| Crystal | Symmetry | Case | experiment | Functional | Remark | Result |
|---|---|---|---|---|---|---|
| Y3Rh2AuIn3 | P-62m | - | - | PBEsol | - | volume 21.1 Å³/atom |
| orthorhombic Ce4Pt3Au intermetallic | Pmm2 | - | - | PET-OMat-S (machine-learned potential) | - | volume 24.2 Å³/atom |
| monoclinic C4Se6 | P2_1/c | - | - | PBEsol | - | CBM effective mass 1.20 m_e |
| orthorhombic V11Co intermetallic | Immm | - | - | N12 | doubtful: the average over energy may be far from the value at the Fermi level itself, and can even change the other way | D(E) averaged from about 0.4 eV below to about 0.4 eV above EF 1.361 states/eV per atom |
| hexagonal CsGdS2 (cesium gadolinium sulfide) | P6_3/mmc | - | volume 29.35 Å³/atom (293 K, diffraction) | PBEsol | - | volume 28.5 Å³/atom |
| rhombohedral AgCu8 intermetallic | R-3 | - | - | EAM (force field) | - | Debye temperature from elastic wave velocities 220.1 K |
| tetragonal YFeTl5 intermetallic | I4/mmm | - | - | MACE-MPA-0 (machine-learned potential) | - | VRH shear modulus G 16.99 GPa; Hill-averaged Young's modulus 44.82 GPa; highest zone-center phonon frequency of the computed cell 139.7 cm^-1; Poisson's ratio (Hill) 0.319; polycrystalline P-wave velocity 2.420 km/s; polycrystalline shear wave velocity 1.248 km/s |
| orthorhombic Sr2Au3Ag4 intermetallic | Fmmm | -1.5% uniaxial strain along [001] | - | MACE-MPA-0 (machine-learned potential) | - | strain energy per atom 1.190 meV/atom; σ (uniaxial, tension positive) -1.143 GPa |
| tetragonal Au8Ag intermetallic | I4/mmm | - | - | SevenNet-l3i5 (machine-learned potential) | - | B0 130 GPa |
| HfN | F-43m | - | HfN (Fm-3m): volume 11.53 Å³/atom (diffraction) | PBEsol | - | volume 14.4 Å³/atom |
| tetragonal K2TiWN4 (potassium titanium tungsten nitride) | I-4 | - | - | r2SCAN | - | B0 62 GPa |
| orthorhombic ordered Ga0.5Al0.5P0.5Sb0.5 | Pmc2_1 | - | - | SG4 | - | B0 67 GPa |